Calculated properties

Sr2TiPbO6 [P4/mmm, tetragonal]
functional: PBE
remark: doubtful
calculated smallest direct gap: 0.778 eV

MgCd7Se3Te5 [Cm, monoclinic], +1% axial strain in the [010] direction
functional: HSE06@PBE
calculated smallest direct gap: 1.305 eV

rock-salt CsBr [Fm-3m]
functional: GW (G0W0@PBE)
calculated smallest direct gap: 6.882 eV
observed: CsBr (Pm-3m): band gap 7.3 eV

MgCdSSe [P3m1, trigonal], ε_biax = -1.2% in the (10-10) plane
functional: HSE06@PBE
calculated smallest direct gap: 2.195 eV

KCaHfNbO6 [F-43m, cubic]
functional: PBE0@PBE
calculated smallest direct gap: 5.101 eV

K4ZnP2 [R-3m, rhombohedral], ε_biax = -0.5% in the (0001) plane
functional: PBE
calculated smallest direct gap: 1.106 eV

W3MoSe8 [Pmm2, orthorhombic], +1.2% axial strain in the [010] direction
functional: HSE06@PBE
calculated smallest direct gap: 1.502 eV

Sn4SSe7 [C2]
functional: HSE06@PBE
calculated smallest direct gap: 2.168 eV

AlP [R-3m]
functional: LDA
calculated smallest direct gap: 0.677 eV
observed: AlP (cubic, F-43m): smallest direct gap 3.6 eV (4.2 K, at Γ point)

LiBiHf2O6 [P4/mmm, tetragonal]
functional: HSE06
calculated smallest direct gap: 3.817 eV

InGa3P2As2 [Pmm2, orthorhombic], ε_biax = -0.5% in the (001) plane
functional: PBE0@PBE
calculated smallest direct gap: 2.128 eV

wurtzite AlN [P63mc, hexagonal], +1% axial strain in the [0001] direction
functional: PBE0
calculated smallest direct gap: 6.268 eV
observed: unstrained AlN (hexagonal, P63mc): band gap 6.28 eV (0 K)

BaHgO2 [P3121, trigonal]
functional: r2SCAN
calculated smallest direct gap: 2.935 eV

SnZnTeSe [R3m]
functional: PBEsol
calculated smallest direct gap: 0.223 eV

LaYAl2O6 [R32, rhombohedral], ε_biax = +2.4% in the (0001) plane, all other strains zero
functional: LAK
calculated smallest direct gap: 5.316 eV

GaInN2 [R-3m, rhombohedral], ε_biax = -3.6% in the (0001) plane
functional: HSE06@PBE
calculated smallest direct gap: 2.036 eV
observed: In0.5Ga0.5N (alloy, wurtzite, P63mc): band gap 1.75 eV (film, 295 K, optical absorption)